{"formula": "monoclinic S3Se7Sn5", "sg": "Cm", "case": "+2.4% biaxial strain in the (010) plane, other dimensions held", "xc": "PBE+D3(BJ)", "calculated lowest direct bandgap [eV]": 0.744}
{"formula": "orthorhombic FeNiPdPt", "sg": "Pmm2", "case": "+1.2% biaxial strain in the (001) plane", "xc": "PBE", "total magnetic moment per atom [μB per atom]": 1.13}
{"formula": "Cs2AgInCl6 double perovskite", "sg": "Fm-3m", "xc": "PBE", "unit cell dimension a [Å]": 10.65, "calculated density [g/cc]": 3.860, "average distance from each atom to its closest neighbor [Å]": 2.824, "experimental value": "a = 10.481 Å (cubic double perovskite (elpasolite), powder XRD)"}
{"formula": "orthorhombic SeSn2Te", "sg": "Amm2", "case": "+3% biaxial strain in the (001) plane", "xc": "rev-vdW-DF2", "d_max from Te to its first coordination shell [Å]": 3.220, "out-of-plane strain normal to (001) [%]": -0.538}
{"formula": "orthorhombic NbO8TaTi2", "sg": "Pnc2", "xc": "PBEsol", "total magnetic moment per atom [μB per atom]": 0.12}
{"formula": "Ba8Bi4OH2", "sg": "I4/mmm", "xc": "HSE06", "calculated band gap [eV]": 1.02}
{"formula": "β′-CuZn", "xc": "PBEsol", "density of states N(E) averaged over approximately E_F ± 0.2 eV [states/eV per atom]": 0.244, "average band velocity magnitude at E_F [10⁵ m/s]": 13.53, "total energy with respect to the CuPt structure type [meV per atom]": -36.52}
{"formula": "FeCoPd2", "sg": "Cmmm", "xc": "LDA", "total magnetic moment per atom [μB per atom]": 1.39}
{"formula": "Ba2MnCu2O5", "sg": "Cmmm", "xc": "PBE+U", "total magnetic moment per atom [μB per atom]": 0.50}
{"formula": "CoPt3Ge4", "sg": "Pm", "case": "+2.25% biaxial strain in the (001) plane", "xc": "r2SCAN", "remark": "doubtful: the average over energy may be far from the value at the Fermi level itself, and can even change the other way", "density of states N(E) averaged over approximately E_F ± 0.2 eV [states/eV per atom]": 0.323}
{"formula": "hexagonal MoN2W", "sg": "P-6m2", "case": "+2.4% biaxial strain in the (0001) plane", "xc": "PBEsol", "V/N [Å³/atom]": 10.2}
{"formula": "monoclinic As2GaIn3P2", "sg": "Cm", "case": "+3% biaxial strain in the (001) plane", "xc": "PBEsol", "d_max from P to its first coordination shell [Å]": 2.595, "out-of-plane strain normal to (001) [%]": -2.589}